ZrSn2S6, sheet, -0.5% biaxial strain in its plane | HSE06@PBE | calculated band gap E$_g$: 1.85 eV
Ti3C2 MXene [P63/mmc] | DFT-LDA (remark: doubtful: it includes the strain energy of another functional's geometry) | ΔH$_f$: -0.75 eV per atom
cubic TiCo$_2$Hg [Fm$\bar{3}$m] | DFT (PBEsol) | Fermi-surface average of v$_F$: 2.883 10⁵ m/s
monoclinic Ni$_4$Zn$_2$Ga$_7$ [C2/m] | DFT (PBE) | unit-cell edge length a: 13.28 Å | length of lattice vector b: 4.004 Å | unit cell dimension c: 8.407 Å | β angle of the conventional unit cell: 113.4 °
KTi2TaO6 [P4mm], at 15 GPa | HSE03 (remark: not the ground state) | largest local magnetic moment (spin contribution): 1.248 Bohr magnetons
rhombohedral Ag$_3$BO$_3$ [R$\bar{3}$c], (0001) plane strained biaxially by -0.75% | DFT (PBE) | atomic volume: 14.4 Å^3/atom; vs lab value: unstrained Ag3BO3 (R-3c): volume 13.59 Å³/atom (diffraction)
monoclinic ordered Mg$_{0.5}$Zn$_{0.5}$O [C2/m], ε = -3.6% along [100], all other strain components zero | rigid-ion Morse (force field) | E$_{strain}$: 12.99 meV atom⁻¹ | σ$_{uniaxial}$ (tensile > 0): -12.71 GPa
monoclinic Sr$_3$Si$_2$As$_4$ [C2/c] | DFT (PBEsol) | ΔH$_f$: -0.84 eV per atom
Si4GeC3 [P-43m] | DFT (PBE) | ΔH$_f$: 0.21 eV per atom
L10 NiCu, (100) plane strained biaxially by +1.5% | EAM (force field) (remark: without LO-TO splitting) | highest Γ-point phonon frequency: 262 1/cm
β-ZrNI, (0001) plane strained biaxially by -0.5% | PBE+D3(BJ) | strain component in the direction normal to (0001): 0.254 %
monoclinic ordered Ga$_{0.5}$Al$_{0.5}$N [Cm], (010) biaxial strain, ε$_∥$ = +2%, ε$_⊥$ = 0 | HSE06@PBE | calculated band gap E$_g$: 3.69 eV
tetragonal Hf2SrBaO6 [P4/mmm], 33% unlike-species pairs, P4/mmm ordering | DFT (PBE) | atomic volume: 14.5 Å^3/atom
trigonal ordered In$_{0.75}$Ga$_{0.25}$Te [P3m1] | DFT-LDA | atomic volume: 33.2 Å^3/atom
beta-GaN, under 10 GPa pressure | GFN1-xTB (tight binding) | atomic volume: 11.9 Å^3/atom; vs lab value: GaN (P63mc) at ambient pressure: volume 11.52 Å³/atom (diffraction)
Ni2NBr [P-4m2] | PET-MAD-S 1.6 (machine-learned potential) (remark: doubtful: it relaxed to a cell whose proportions differ from the given one's by over 8%) | Hill-averaged shear modulus G$_H$: 19.90 GPa | Hill-averaged Young's modulus: 55.58 GPa | second-order elastic constant C$_{11}$: 151.1 GPa | second-order elastic constant C$_{12}$: 32.18 GPa | second-order elastic constant C$_{13}$: 64.22 GPa | second-order elastic constant C$_{33}$: 203.2 GPa